Ca2Al2In (space group Immm); DFT-PBEsol; bulk elastic modulus: 45 GPa
Pb3SnSeS3 (space group Cm, No. 8); r2SCAN+rVV10 (remark: doubtful: the gap is so narrow that the bands may be inverted); direction-averaged hole mass mh (harmonic mean): 0.103 mₑ
tritin tetroxide (space group P21/c, No. 14), +1% uniaxial strain parallel to [001]; hybrid DFT (HSE06); calculated minimum vertical band gap: 2.770 eV
ordered Al0.4In0.4Ga0.2N (space group R-3m, No. 166); TPSS; me*: 0.18 mₑ
BeS (space group P63/mmc); rev-vdW-DF2; heat of formation: -0.7 eV atom⁻¹; vs experimental value: BeS (F-43m): formation enthalpy -233 kJ/mol (298 K, thermochemical tables)
In4SeS3 (space group Cm); r2SCAN+D3(BJ); smallest first-neighbour distance of sulfur: 2.520 Å; maximum distance from S to its first-shell neighbors: 2.533 Å
TiZr2S3Se3 (space group P3m1, No. 156), at the lattice parameters of HfZr2S3Se3; HSE06+D3(BJ); calculated bandgap energy: 0.9 eV
SrHg2In2 (space group I4/mmm, No. 139), at the lattice parameters of SrHg2Al2; MS-PBEl; calculated bandgap energy: 0.0 eV